DFT results

Task: estimate the rev-vdW-DF2 result for ClLi4N (P-6m2, no. 187).
Answer: E_form -0.73 eV per atom

Q: What does PET-MAD-S 1.6 (machine-learned potential) give for HfN2Nb (Pmmn, no. 59)?
A: The energy relative to the P-6m2 ordering is -8.851 meV/atom.

Task: estimate the PBEsol result for Hf2TiC3 (P-3m1) (remark: doubtful: it includes the strain energy of another functional's geometry).
Answer: E_form -0.92 eV per atom

Task: estimate the PBEsol result for ordered Cd0.5Zn0.5Se (Cm, no. 8).
Answer: computed Eg^dir 0.766 eV
Experimentally, Cd0.5Zn0.5Se (alloy, F-43m) has a band gap of 2.1 eV (experimental value quoted from Adachi's 2009 compilation).